First-principles data

permingeatite (Cu3SbSe4) by HSE06 (remark: doubtful: it includes the strain energy of another functional's geometry) → heat of formation -0.26 eV/atom [experimental value: formation enthalpy -178.6 kJ/mol (powder, 298 K, EMF)]
Na5RuO4 in C2/m by HSE06 → heat of formation -1.34 eV/atom
Ti2NbMo3N6 in R3, As substituting for N (site 1 of 2), 1 in 24 by v2-sregTM → density of states N(E) averaged over approximately EF ± 0.4 eV 0.360 states/eV per atom
Ca2Cu4ZnGe3 in P-4m2, Ga_{Zn} center, substitution level 1/4 by r²SCAN+D3(BJ) → density of states N(E) averaged over approximately EF ± 0.4 eV 0.364 states/eV per atom
ordered Mg0.4Cd0.6Se0.4Te0.6(100) surface in I-4m2, film 4.5 angstroms in thickness by optPBE-vdW → theoretical energy gap 1.78 eV
Sc8Ge3BiTe4 in R-3m by r²SCAN-L → density of states N(E) averaged over approximately EF ± 0.4 eV 0.277 states/eV per atom
ScPt2Si2 in P4/nmm, Sn_{Si} center (4-fold site), substitution level 1/16 by HISS → density of states N(E) averaged over approximately EF ± 0.4 eV 0.299 states/eV per atom
ordered Ga0.75Al0.25Sb in P-4m2, Cd_{Ga} center (site 1 of 2), substitution level 1/12 by PET-OMAD-S (machine-learned potential) → substitution energy 0.62 eV